{"compound": "ζ-Mn2N", "system": "double counting: following, kelvin: 600", "method": "r²SCAN+DMFT at 600 K", "DMFT magnetic-ion character of the band-edge states (lesser of the two edge values, 0 if there is no gap or a broad band defines it) [%]": 0.00}
{"compound": "melilite Sr2CoGe2O7", "method": "DFT-r2SCAN", "crystal density [g/cm^3]": 4.59, "formation energy ΔEcp relative to the most competing phases [meV/atom]": 9, "E_coh [eV/atom]": 5.29}
{"compound": "Ti6Ga2C", "space_group": "P4/mmm", "method": "DFT-PBEsol", "V/N [Å^3/atom]": 15}
{"compound": "Al4As3P", "space_group": "P-43m", "method": "DFT-r2SCAN", "bulk elastic modulus [GPa]": 79}
{"compound": "PbTiO4", "space_group": "I4_1md", "method": "r²SCANh", "computed E_gap [eV]": 2.5}
{"compound": "Ag2I3Br(111)", "space_group": "P-1", "method": "r²SCAN+rVV10", "surface energy per unit area [J/m²]": 0.3}
{"compound": "Al2TeS2", "space_group": "Cc", "system": "(33-1) surface", "method": "DFT-r2SCAN", "surface energy per unit area [J/m²]": 0.3}
{"compound": "rock-salt ThN", "space_group": "Fm-3m", "system": "(100) surface", "method": "DFT-r2SCAN", "surface energy per unit area [J/m²]": 1.2}
{"compound": "wurtzite BP", "method": "a fit to the RPA's screening (on r²SCAN's bands)", "range-separation parameter [Å⁻¹]": 1.41}
{"compound": "Tb2Rh3Ga5", "space_group": "Ibam", "system": "(101) surface", "method": "DFT-r2SCAN", "surface energy per unit area [J/m²]": 1.3}
{"compound": "Rb3GaF6", "space_group": "Fm-3m", "method": "AFQMC on cohesion (against r²SCAN)", "ΔE_coh (AFQMC − DFT) [eV/atom]": 0.01}
{"compound": "hibonite (CaAl12O19)", "method": "DFT-HSE06", "computed minimum direct band gap [eV]": 6.39}
{"compound": "ZnAlPS", "space_group": "R3m", "method": "DFT-HSE06", "computed minimum direct band gap [eV]": 3.13}
{"compound": "Li2Fe5Si5O16", "space_group": "P1", "method": "r²SCAN+U", "bulk elastic modulus [GPa]": 59}
{"compound": "Ti4Mn3Pt", "space_group": "Pmmm", "method": "DFT-r2SCAN", "maximum local magnetic moment [μ_B]": 1.31, "net magnetization [T]": 0.09, "magnitude of the spin polarisation P at the Fermi energy [%]": 66}
{"compound": "CaAu6Bi2", "space_group": "P3m1", "method": "DFT-r2SCAN", "bulk elastic modulus [GPa]": 101}
{"compound": "CaZrMn4Si4", "space_group": "P4/mmm", "method": "DFT-r2SCAN", "enthalpy of formation [eV/atom]": -0.5}
{"compound": "Ba2AlH7", "space_group": "C2/c", "experiment": "volume 14.09 Å³/atom (diffraction)", "method": "r²SCAN+rVV10", "V/N [Å^3/atom]": 14}
{"compound": "Hf2Mn3Ni", "space_group": "R-3m", "method": "DFT-r2SCAN", "enthalpy of formation [eV/atom]": -0.3}
{"compound": "Nb5Te4", "space_group": "I4/m", "method": "DFT-r2SCAN", "crystal density [g/cm^3]": 8.11, "formation energy ΔEcp relative to the most competing phases [meV/atom]": 17, "E_coh [eV/atom]": 5.03, "DOS at EF [per eV per atom]": 0.57}
{"compound": "NdZnAsO", "space_group": "P4/nmm", "method": "DFT-r2SCAN", "enthalpy of formation [eV/atom]": -2.0}
{"compound": "CsLiCl2", "space_group": "C2/c", "method": "DFT-r2SCAN", "bulk elastic modulus [GPa]": 16}
{"compound": "PtSnSi", "space_group": "R-3m", "method": "DFT-PBEsol", "bulk elastic modulus [GPa]": 91}
{"compound": "Li2CuO2", "space_group": "Immm", "system": "u: 10.2, double counting: following, bands: pbesol, kelvin: 600", "method": "PBEsol+DMFT at 600 K with U = 10.2 eV, paramagnetic", "maximum single-axis long-lived local moment of the paramagnetic phase from DMFT [μ_B]": 0.85, "largest equal-time local moment ⟨m_z²⟩^(1/2) from dynamical mean-field theory (DMFT) [μ_B]": 0.94}